Calculated properties

Compound & Space group & Case & lab value & Theory & Remark & Calculated band gap [eV] \\
\hline
cubic Rb$_2$AgRhF$_6$ & Fm$\bar{3}$m, #225 & on the lattice of Cs2AgRhF6 & - & HSE06 & - & 3.8 \\
cubic Mg$_6$HfO$_8$ & Fm$\bar{3}$m, #225 & - & - & PBEsol & - & 4.3 \\
rhombohedral InBiSe$_2$ & R3m, #160 & - & - & r²SCAN+SOC & - & 0.2 \\
tetragonal NbNi$_2$Si$_2$ & I4/mmm, #139 & - & - & HISS & - & 0.0 \\
orthorhombic Ni$_2$Fe$_3$ & Immm, #71 & - & - & HSE06 & doubtful: it relaxed to a cell whose proportions differ from the given one's by over 8% & 0.0 \\
monoclinic Zn$_2$PbSeS$_3$ & Cm, #8 & - & - & PBE0 & - & 2.2 \\
Li2CdGeSe2Te2 & Fmm2 & -1% biaxial strain in the (010) plane & - & LDA & - & 0.5 \\
rhombohedral CaPbF$_6$ & R$\bar{3}$, #148 & - & - & MN12-SX & - & 4.9 \\
orthorhombic InGaZnO$_4$ & Imma, #74 & - & InGaZnO4 (phase not stated): band gap 3.4 eV & HSE03 & - & 3.1 \\
CaAgZnAl2 & Imm2 & on the lattice of SrAgZnAl2 & - & BLYP & - & 0.0 \\
rhombohedral AuRhS$_2$ & R$\bar{3}$m, #166 & - & - & DSH & - & 1.7 \\
hexagonal CuCN & P6mm, #183 & - & - & GW (G₀W₀@r²SCAN) & - & 1.8 \\
tetragonal LiLa$_2$AuO$_2$Se$_2$ & P$\bar{4}$m2, #115 & +2.4% biaxial strain in the (001) plane, other dimensions held & - & revPBE0 & - & 2.7 \\
cubic Na$_3$SeF & Pm$\bar{3}$m, #221 & - & - & HSE06 & - & 3.2 \\
monoclinic AlBN$_2$ & Pm, #6 & +1.5% biaxial strain in the (100) plane & - & r²SCAN+rVV10 & - & 1.9 \\
hexagonal BaMgOPo & P6$_3$mc, #186 & +1% biaxial strain in the (0001) plane & - & r²SCAN+D4 & - & 2.5 \\
orthorhombic InPO$_4$ & Cmmm, #65 & +3.6% shear strain between [010] and [100] & unstrained InPO4 (orthorhombic, Cmcm): band gap 4.5 eV & SCAN & - & 1.9 \\
cubic Li$_{12}$SbAs$_3$ & Pm$\bar{3}$m, #221 & - & - & HSE06 & - & 1.6 \\
orthorhombic Pb$_2$MgSe$_2$Te & Immm, #71 & - & - & evGW0@r²SCAN & - & 0.7 \\
tetragonal YCoAl$_5$ & P4/mmm, #123 & - & - & PBEsol & - & 0.0 \\
monoclinic IrRhPt$_{10}$ & C2/m, #12 & - & - & v2-sregTM & - & 0.0 \\
trigonal SnSi$_3$ & P3m1, #156 & at 4 GPa & - & TASK & - & 0.4 \\
tetragonal LaVO4 & I41/amd & +2% uniaxial strain along [001] & unstrained LaVO4 (monoclinic monazite, P21/c): band gap 3.4 eV (powder, 300 K, diffuse reflectance) & HSE06 & - & 4.5 \\
monoclinic Sn$_3$STe$_2$ & C2/m, #12 & on the lattice of Ge3STe2 & - & PBEsol & - & 0.0 \\